{"compound": "tin", "space_group": "Pm-3m", "method": "PBE", "volume [Å3/atom]": 29.4, "measured": "Sn (I41/amd): volume = 27.05 Å³/atom (diffraction)"}
{"compound": "La₂CoNi₇Zn₂ intermetallic", "space_group": "P-6m2", "system": "+3% biaxial strain in (0001), no Poisson relaxation", "method": "PBEsol", "mean nearest-neighbor separation [Å]": 2.528, "minimum distance from Zn to its nearest neighbors [Å]": 2.471, "longest Zn bond length in the first coordination shell [Å]": 2.490}
{"compound": "ordered Hf₀.₅Ti₀.₅O₂", "space_group": "Pc", "method": "LDA", "mean Ti-site bond distance (CN = 7) [Å]": 2.100}
{"compound": "MnFe₂Ni intermetallic", "space_group": "P4mm", "method": "MEAM (force field)", "remark": "without LO-TO splitting", "highest Γ-point phonon frequency [1/cm]": 253}
{"compound": "NaBiO₂ (sodium bismuth oxide)", "space_group": "P6₃/mmc", "method": "HSEsol", "calculated minimum vertical band gap [eV]": 2.708}
{"compound": "InBN₂", "space_group": "P-62m", "method": "rev-vdW-DF2", "remark": "doubtful", "unit-cell edge length c [Å]": 6.239}
{"compound": "Al₂B₃N₅", "space_group": "C2", "system": "-3% equibiaxial strain in (001)", "method": "PBEsol", "longest Al bond length in the first coordination shell [Å]": 1.859, "strain along the (001) plane normal [%]": 1.866}
{"compound": "WVO₄ (tungsten vanadium oxide)", "space_group": "Cmmm", "method": "PBE", "length of lattice vector a [Å]": 6.646, "b lattice parameter [Å]": 6.854, "unit-cell edge length c [Å]": 2.860, "calculated density [g/cm3]": 7.615, "mean nearest-neighbor separation [Å]": 1.967, "minimum distance from V to its nearest neighbors [Å]": 1.988}
{"compound": "In₂GaAlAs₃P", "space_group": "Cm", "method": "PBEsol", "calculated minimum vertical band gap [eV]": 0.450}
{"compound": "Na₃CaYSe₄ (sodium calcium yttrium selenide)", "space_group": "P-43m", "method": "PET-OMat-S (machine-learned potential)", "modulus of rigidity (Hill average) [GPa]": 9.49, "VRH-averaged elastic modulus E [GPa]": 26.03, "elastic modulus C11 [GPa]": 46.83, "elastic modulus C12 [GPa]": 27.14, "elastic modulus C44 [GPa]": 9.26, "Poisson's ratio (Hill)": 0.371}
{"compound": "LaLuTi₂O₆ (lanthanum lutetium titanium oxide)", "space_group": "I-42m", "method": "SevenNet-0 (machine-learned potential)", "remark": "without LO-TO splitting", "highest Γ-point phonon frequency [1/cm]": 608}
{"compound": "ditungsten carbide", "space_group": "P-31m", "system": "-1.5% equibiaxial strain in (0001)", "method": "r2SCAN", "strain along the (0001) plane normal [%]": 1.605}
{"compound": "Al₃AsSb₂", "space_group": "P3m1", "system": "-3% equibiaxial strain in (11-20)", "method": "PBE0", "calculated Eg [eV]": 1.53}
{"compound": "ScGaO3", "space_group": "Cm", "method": "r2SCAN", "calculated Eg [eV]": 3.48}
{"compound": "CrZrCN", "space_group": "P4/mmm", "system": "at the lattice parameters of VZrCN", "method": "PBEsol", "magnetization M [μB per atom]": 0.63}
{"compound": "MgZnO2", "space_group": "P3m1", "method": "PBEsol", "remark": "without LO-TO splitting", "highest Γ-point phonon frequency [1/cm]": 532}
{"compound": "bcc titanium", "method": "PBEsol", "volume [Å3/atom]": 16.5, "measured": "volume = 17.68 Å³/atom (298 K, diffraction)"}
{"compound": "NaLiAu2Se2", "space_group": "P4mm", "method": "HSE06", "calculated Eg [eV]": 0.20}
{"compound": "cubic perovskite sodium tantalate", "system": "+1% equibiaxial strain in (001)", "method": "HSE06@PBE", "calculated minimum vertical band gap [eV]": 4.851, "measured": "unstrained NaTaO3 (perovskite, Pnma): band gap = 4.0 eV (approximate)"}
{"compound": "Ta₆BSi₂", "space_group": "P-62m", "method": "PBE", "enthalpy of formation [eV atom⁻¹]": -0.45}
{"compound": "Pb₃SnTi₂O₉ (lead tin titanium oxide)", "space_group": "Cm", "method": "LAK", "mh* (harmonic average over directions) [m₀]": 0.664}
{"compound": "wurtzite silicon carbide", "system": "ε_[1-100] = -2%, uniaxial", "method": "MEAM (force field)", "strain energy [meV/atom]": 4.782, "axial stress under uniaxial loading (tensile positive) [GPa]": -7.347}
{"compound": "Ta5TiC2N4", "space_group": "Cm", "method": "PET-OMat-S (machine-learned potential)", "remark": "without LO-TO splitting", "highest Γ-point phonon frequency [1/cm]": 759}
{"compound": "TiSi2C2Sn", "space_group": "P3m1", "system": "at 8 GPa", "method": "PBEsol", "magnetization M [μB per atom]": 0.04}